DFT results

Q: What does PBE give for Ge3N4 in P31c?
A: The volume is 12.8 Å^3/atom.

Task: estimate the PBE result for WMoN2 in Cc (-3% biaxial strain in the (001) plane).
Answer: volume 9.8 Å^3/atom

Q: What does PET-OMat-S (machine-learned potential) give for Ag3InO2 in Cmce (-1.5% biaxial strain in the (100) plane) (remark: doubtful: it relaxed to a cell whose proportions differ from the given one's by over 8%)?
A: The volume is 20.1 Å^3/atom.

As measured, CaTiO3 (Pnma) has a volume of 11.17 Å³/atom (diffraction).
Task: estimate the PBE result for CaTiO3 in R3m.
Answer: volume 12.0 Å^3/atom

Q: What does PBEsol give for tetragonal BaO4W?
A: The volume is 16.4 Å^3/atom.

Experimentally, CrN (Fm-3m) has a volume of 8.92 Å³/atom (diffraction).
Task: estimate the PBEsol result for CrN in P-6m2.
Answer: volume 7.8 Å^3/atom

In experiments on unstrained MgO (Fm-3m), the volume is 9.35 Å³/atom (300 K, diffraction).
Task: estimate the LDA result for rock-salt MgO (-2.4% uniaxial strain along [111]).
Answer: volume 8.9 Å^3/atom

Measurements on unstrained La2Co3 (Cmce) find a volume of 19.59 Å³/atom (diffraction).
Task: estimate the PBEsol result for La2Co3 in Cmce (+2% biaxial strain in the (001) plane).
Answer: volume 18.2 Å^3/atom

Q: What does PET-OMat-S (machine-learned potential) give for W3MoO12 in P4mm?
A: The volume is 14.3 Å^3/atom.

Task: estimate the SevenNet-l3i5 (machine-learned potential) result for C4SiZr3 in P-43m.
Answer: volume 15.3 Å^3/atom

Experiment gives Br3CsPb (Pnma) a volume of 39.66 Å³/atom (293 K, diffraction).
Task: estimate the LDA result for Br3CsPb in Pnma.
Answer: volume 34.3 Å^3/atom

Q: What does LDA give for H4Mg3Se5 in P-3m1?
A: The volume is 17.4 Å^3/atom.